Calculated properties

GeN2OPb (Cm) / LAK / mean atomic volume 17.6 Å³ per atom
W5Cu (Cmmm) / EAM (force field) / mean atomic volume 15.5 Å³ per atom
c-Zr3N4 (I-43d), -1% biaxial strain in the (001) plane / r²SCAN / mean atomic volume 11.0 Å³ per atom [expt.: unstrained Zr3N4 (I-43d): volume 10.94 Å³/atom (diffraction)]
HgZn2CdTe4 (Pm) / GGA-PBEsol / mean atomic volume 30.9 Å³ per atom
Co3Ag2Ru3 (P3m1) / r2SCAN+rVV10 (remark: not the ground state) / mean atomic volume 13.4 Å³ per atom
Br2IOTa (C2/m) / rVV10 / mean atomic volume 28.0 Å³ per atom
SeTi2 (P4/nmm) / GGA-PBEsol / mean atomic volume 17.2 Å³ per atom [expt.: SeTi2 (Pnnm): volume 16.46 Å³/atom (diffraction)]
Al9Ta2W (Fmmm) / MACE-MPA-0 (machine-learned potential) / mean atomic volume 15.0 Å³ per atom
As4Hf3 (I-43d) / mBEEF / mean atomic volume 18.4 Å³ per atom
As2BiIn4N (I-4) / GGA-PBEsol / mean atomic volume 26.3 Å³ per atom
HgPb3S2Se2 (Pmm2) / GGA-PBEsol / mean atomic volume 26.1 Å³ per atom
AuPd2Zn3 (P4/mmm) / HSE06 / mean atomic volume 14.8 Å³ per atom
N4Nb2TaZr (P3m1) / r²SCAN / mean atomic volume 10.9 Å³ per atom
Co2Sb2VW (P-4m2) / MACE-MPA-0 (machine-learned potential) / mean atomic volume 16.7 Å³ per atom
MgRh5 (R32), under biaxial strain of +2.4% in the (0001) plane / r²SCAN / mean atomic volume 14.4 Å³ per atom
Te2Ti6Zn (P-62m) / r²SCAN / mean atomic volume 17.9 Å³ per atom